Within HSE06 hybrid DFT, As2Ga4InP3 [R3m, rhombohedral] (+1% [11-20] uniaxial strain) is found to have a volume of 22.6 Å3/atom.

Within r2SCAN meta-GGA, GePSc4Se2 [P2/m, monoclinic] is found to have an electronic density of states near the Fermi level (within about 0.2 eV) of 0.264 states/eV per atom.

Within DFT (PBEsol), Ni3PtSi2 [P4mm, tetragonal] is found to have an electronic density of states near the Fermi level (within about 0.2 eV) of 0.205 states/eV per atom, a polycrystalline shear modulus in the Voigt-Reuss-Hill approximation of 64.61 GPa, a Hill Young's modulus E_H of 176.6 GPa, a single-crystal elastic constant C11 of 272.1 GPa, a single-crystal elastic constant C12 of 202.4 GPa and a single-crystal elastic constant C13 of 165.6 GPa.

BiNa2O6Ta [R3, rhombohedral] was studied in r2SCAN meta-GGA, where its lowest zone-center optical phonon frequency (negative if imaginary) equals 61.31 1/cm.

Within r2SCAN-L, P2W [Cmc21, orthorhombic] is found to have an electronic density of states near the Fermi level (within about 0.2 eV) of 0.179 states/eV per atom.

Within HSE06+BSE, Br2CdFTl [P21/m, monoclinic] ((001) biaxial strain, ε = +0.5%) is found to have a n_BSE(589 nm) of 2.259.

Within DFT-LDA, S3SeSnTa [P3m1, trigonal] is found to have a volume of 20.6 Å3/atom.

ZrRu3O8 [Immm] was studied in HSE12s+SOC (remark: doubtful), where its calculated minimum direct band gap equals 1.128 eV.

CuY [Pm-3m, cubic] was studied in r2SCAN meta-GGA, where its volume equals 20.8 Å3/atom.

Br6Li2RbSb [R-3, rhombohedral] ((0001) biaxial strain, ε = +0.8%) was studied in MS2, where its E_strained − E_unstrained equals 0.426 meV per atom and its mean biaxial stress (tension positive) equals 0.266 GPa.

Within vdW-DF3-opt2, PtSi [C2/m, monoclinic] is found to have a volume of 16.3 Å3/atom. As measured, PtSi (Pnma) has a volume of 14.79 Å³/atom (diffraction).

CaNaP [P4/nmm, tetragonal] was studied in DFT (PBEsol) (remark: doubtful: the cell is unstable against strain in DFT), where its single-crystal elastic constant C11 equals 50.91 GPa, its single-crystal elastic constant C12 equals -0.46 GPa, its single-crystal elastic constant C13 equals 23.70 GPa, its single-crystal elastic constant C33 equals 40.61 GPa and its single-crystal elastic constant C44 equals -9.57 GPa.